First-principles data

formula  symmetry  functional  mean atomic volume [Å3/atom]  measured
Au2CuO4  No. 88  r2SCAN+U  15.2  -
Be2SnSiP4  P-4m2  r2SCAN meta-GGA  18.3  -
MoSi4Ti  No. 123  r2SCAN meta-GGA  13.7  -
LiNi2Si  No. 225  r2SCAN meta-GGA  10.3  -
In3Ir4Sb3Te6  No. 146  r2SCAN meta-GGA  26.2  -
BaFe2O4 (barium monoferrite)  No. 173  r2SCAN+U  16.1  BaFe2O4 (Cmc21): volume = 15.47 Å³/atom (diffraction)
Y3ScO6  Ia-3  r2SCAN meta-GGA  14.2  -
IBr (iodine bromide)  No. 63  HSE06+D3  35.8  -
Cu2P2Si  No. 122  HSE06 hybrid DFT  15.9  -
Ca3MgTeSeBr4  R3m  HSE06+D3  28.4  -
BCGaMgO6  No. 146  r2SCAN+rVV10  8.9  -
AlB2GaO6  No. 14  r2SCAN meta-GGA  8.0  -
K2Na9LiAl2As6  P1  r2SCAN meta-GGA  23.9  -
Bi2PbS4  No. 62  HSEsol  24.4  volume = 24.86 Å³/atom (diffraction)
AlVO4 (aluminum orthovanadate)  No. 12  r2SCANh  10.5  -
ScOBr (scandium oxybromide)  No. 62  r2SCAN+rVV10  20.1  ScOBr (Pmmn): volume = 20.36 Å³/atom (293 K, diffraction)